Computed values

Within r2SCAN, CsNaSnF6 [Pbcn] is found to have a crystal density of 4.17 g/cm^3, an energy relative to competing phases of -2 meV/atom and an atomization energy per atom of 4.12 eV atom⁻¹. Within r2SCAN, with independent particles, Re3CoIr [Cmcm] (gap: HSE06, wavelength: 365, period: 100, width: 30, height: 150) is found to have a refractive index n of the film at 365 nm of 3.79 and an extinction coefficient κ of the film at a wavelength of 365 nm of 3.92. Within r2SCAN+rVV10, HgIn2Te4 [R3] is found to have a formation enthalpy of -0.35 eV atom⁻¹. CrSiS3 [P-1] was studied in r2SCAN+rVV10 (remark: without scattering by spins), where its κ_lat along the a axis at 300 K from the phonon Boltzmann equation in r2SCAN equals 3.19 W/(m·K), its lattice thermal cond. κ_latt ∥ b (T = 300 K, r2SCAN, Boltzmann eq.) equals 3.55 W/(m·K), its lattice thermal conductivity κL in the c direction at 300 K from the phonon BTE with the r2SCAN functional equals 1.57 W/(m·K), its isotopically pure average lattice thermal conductivity at 300 K (r2SCAN, BTE) equals 2.88 W/(m·K) and its maximum directional lattice thermal conductivity at 300 K from the Boltzmann transport equation with r2SCAN equals 3.85 W/(m·K). The (111) facet of sulvanite Cu3NbTe4 [P-43m] was studied in r2SCAN (remark: may be polar), where its γ_surf equals 0.57 J/m2. Within r2SCAN+rVV10, Cs4HgCdSn2 [C2/m] is found to have a shear elastic modulus of 5 GPa and a Young's modulus E of 13 GPa. HgCd5O6 [C2/m] was studied in r2SCAN (remark: without scattering by electrons), where its κ_lat along the a axis at 300 K from the phonon Boltzmann equation in r2SCAN equals 4.09 W/(m·K), its lattice thermal cond. κ_latt ∥ b (T = 300 K, r2SCAN, Boltzmann eq.) equals 3.92 W/(m·K), its lattice thermal conductivity κL in the c direction at 300 K from the phonon BTE with the r2SCAN functional equals 3.99 W/(m·K), its isotopically pure average lattice thermal conductivity at 300 K (r2SCAN, BTE) equals 4.04 W/(m·K) and its maximum directional lattice thermal conductivity at 300 K from the Boltzmann transport equation with r2SCAN equals 4.20 W/(m·K). Within HSE06, on the structure from r2SCAN+rVV10, of the electrons alone, at long wavelengths, TlGa2I3 [P21/m] is found to have a birefringence Δn calculated with HSE06 of 0.101 and a HSE06 refractive index of 2.728. Pt5P5HS5Cl2 [Pc] was studied in r2SCAN, where its crystal density equals 6.05 g/cm^3, its energy relative to competing phases equals 2 meV/atom and its atomization energy per atom equals 4.26 eV atom⁻¹. Within r2SCAN+rVV10, 2H-tungsten(IV) selenide is found to have a cell volume per atom of 20.7 A^3/atom. In the lab, it shows a volume of 20.15 Å³/atom (diffraction). The (110) facet of ReBe3 [Pm-3m] was studied in PBEsol, where its γ_surf equals 2.66 J/m2. stannite Cu2ZnGeTe4 (temperature: 300, bands: hse06, doping: 20) was studied in Boltzmann transport at a constant relaxation time (r2SCAN's bands fitted to HSE06's, with spin-orbit coupling), where its CRTA Seebeck coefficient α at an n-type carrier density of 10²⁰ cm⁻³ and 300 K equals -58 uV/K, its conductivity effective mass at an electron concentration of 10²⁰ cm⁻³ and 300 K equals 0.27 m_0, its Fermi surface complexity factor at 300 K for an electron concentration of 10²⁰ cm⁻³ equals 1.9, its (S²σ)_max for electron doping (CRTA, τ = 10 fs, T = 300 K) equals 3.7 μW/(cm K²), its peak thermoelectric power factor (PF) for electrons along the most favorable axis at 300 K with a constant relaxation time of 10 fs equals 4.1 μW/(cm K²) and its thermoelectric power factor (PF) anisotropy ratio, best/worst axis, with electron doping optimized for the best axis (T = 300 K) equals 1.4.